First-principles data

Task: estimate the HSE result for the (112̄0) ordered In₀.₅Sc₀.₅N surface in P3m1 (7.1 Å film).
Answer: IP 5.23 eV

Task: estimate the GGA-PBE result for the (111) surface of cubic diamond (carbon) (8.2 Å film, hydrogen-capped).
Answer: IP 3.59 eV

Q: What does r²SCAN give for the (100) Zn₆SeTe₅ surface in C2 (12.7 Å film)?
A: The IP is 5.46 eV.

Task: estimate the r²SCAN result for the (112̄0) Be₄CdS₃Se₂ surface in R3m (7.2 Å film).
Answer: IP 6.29 eV

Task: estimate the vdW-DF-C09 result for the (112̄0) ZnCdMgO₃ surface in P3m1 (6.7 Å film).
Answer: IP 5.49 eV

Q: What does HSE06@PBE give for the (001) Na₂KSbS₄ surface in I4̄2m (7.8 Å film)?
A: The IP is 6.97 eV.

Q: What does PBEsol+D3(BJ) give for the (0001) surface of LuOF in R-3m (18.6 Å film)?
A: The IP is 6.49 eV.

Q: What does HSE give for an atomically thin sheet of GeSb₂Se₄ in R3m (1 layer) (remark: doubtful)?
A: The IP is 5.97 eV.

Q: What does HSE06@PBE give for a sheet of 3R-MoS2 in R3m (3 layers) (remark: doubtful)?
A: The IP is 5.44 eV.
When MoS2 (2H monolayer, P63/mmc) is measured, the ionisation energy is 6.02 eV (monolayer, UPS).

Task: estimate the LAK result for the (001) surface of LiAlO2 in P41212 (7.8 Å film).
Answer: IP 6.67 eV

Task: estimate the HSE06@PBE result for a sheet of SnPbO2 in P4/nmm (1 layer) (remark: doubtful).
Answer: IP 5.00 eV

Task: estimate the GGA-PBE result for the (110) thortveitite-type cadmium pyroarsenate surface (11.1 Å film).
Answer: IP 7.27 eV

Q: What does rSCAN give for the (112̄0) SnGe₂Se₃ surface in P3m1 (8.0 Å film)?
A: The IP is 4.95 eV.

Q: What does GGA-PBE give for the (110) surface of Rb2SiF6 in Fm-3m (12.2 Å film)?
A: The IP is 7.96 eV.

Q: What does GGA-PBEsol give for the (101̄0) ordered Ge₀.₇₅Si₀.₂₅ surface in P6₃mc (3.4 Å film, hydrogen-capped)?
A: The IP is 4.87 eV.

Task: estimate the rSCAN result for the (11-20) surface of BeZnO2 in P3m1 (4.5 Å film).
Answer: IP 6.52 eV

Task: estimate the DFT-LDA result for the (101̄1) rhombohedral antimony surface in R3̄m (3.6 Å film).
Answer: IP 5.02 eV

Task: estimate the r²SCAN result for a sheet of In2Te5 in Cmc21 (2 layers).
Answer: IP 5.17 eV

Task: estimate the LAK result for the (100) trirutile Bi₂MgO₆ surface (9.7 Å film).
Answer: IP 8.22 eV

Task: estimate the GGA-PBEsol result for the (100) surface of InI in Cmcm (4.7 Å film).
Answer: IP 5.20 eV

Q: What does DFT-LDA give for a sheet of HfSSe in P3m1 (3 layers) (remark: doubtful)?
A: The IP is 6.03 eV.

Q: What does HSE03 give for the (112̄0) ordered TiPtGe₀.₅Si₀.₅ surface in R3m (8.3 Å film) (remark: doubtful: the step to a band edge, which was taken from another method's bands, may not hold here)?
A: The IP is 4.27 eV.

Q: What does GGA-PBEsol give for an atomically thin sheet of SnSSe (remark: doubtful)?
A: The IP is 6.29 eV.

Q: What does vdW-DF give for the (112̄0) ordered CdSe₀.₅Te₀.₅ surface in R3m (4.5 Å film)?
A: The IP is 5.61 eV.